Computed values

[DFT-HSE06] T′-La2CuO4 (space group I4/mmm): ΔEf = -2.67 eV atom⁻¹
[r²SCAN+rVV10] trigonal Zr2V2PtSe10 (space group P3m1, no. 156): calculated bandgap energy = 0.00 eV
[DFT-r2SCAN] L12 CoPt3, -0.75% uniaxial strain parallel to [110]: atomic volume = 14.4 Å³ per atom [measured: unstrained CoPt3 (Pm-3m): volume = 14.06 Å³/atom (diffraction)]
[SG4] tetragonal Ti3Fe2Pd (space group P4/mmm, no. 123): lowest ω_opt(Γ) (< 0 if imaginary) = 75.87 1/cm
[r²SCAN+D3(BJ)] C8H10 (space group P21/c), at 3 GPa: calculated bandgap energy = 4.18 eV
[rVV10] rhombohedral C4Cl3CoO4Si (space group R3, no. 146), -0.75% uniaxial strain parallel to [11-20]: atomic volume = 18.7 Å³ per atom
[MACE-MPA-0 (machine-learned potential)] tetragonal Zr3Fe2Cu (space group P4/mmm, no. 123): atomic volume = 16.6 Å³ per atom
[DD-r²SCANH] orthorhombic YTaO4 (space group Cmc21, no. 36), +3% uniaxial strain parallel to [001]: calculated minimum direct band gap = 5.968 eV [measured: unstrained YTaO4 (C2/c): optical gap = 5.0 eV (single crystal, absorption edge from Tauc plots of polarized transmittance)]
[PET-OMat-S (machine-learned potential)] monoclinic SnV2O6 (space group C2/c, no. 15): bulk modulus = 90 GPa
[PET-MAD-S 1.6 (machine-learned potential)] monoclinic Cu2SiSe3 (space group P21/c, no. 14): atomic volume = 20.8 Å³ per atom
[TASK] cubic KNaMnH6 (space group F-43m, no. 216): magnetization M = 0.33 μ_B/atom
[DFT (LDA)] trigonal MgHg2Zn3Te6 (space group P3m1, no. 156): hole eff. mass (directional harmonic avg.) = 0.128 m_e